First-principles data

compound, space group, functional, volume [Å³/atom], expt.
ScHf4Rh5, "P4/mmm, tetragonal", DFT (PBEsol), 16.8, -
Co2FeAl, "I4/mmm, tetragonal", MACE-MPA-0 (machine-learned potential), 11.7, -
TaPd6Zn, P4/mmm, HSE06 hybrid DFT, 14.9, -
In2Sn2BiSb, "P-4m2, tetragonal", rMS-RPBEl, 32.8, -
Ta2Nb3Au, "Cmmm, orthorhombic", DFT (PBEsol), 17.4, -
scheelite-type KTcO4, -, DFT (PBEsol), 16.7, volume = 16.99 Å³/atom (diffraction)
ordered Mg0.25Cd0.75Te0.75Se0.25, "R3m, rhombohedral", SCAN, 32.6, -
Fe2Pd3Au, P4/mmm, PET-OMat-S (machine-learned potential), 14.8, -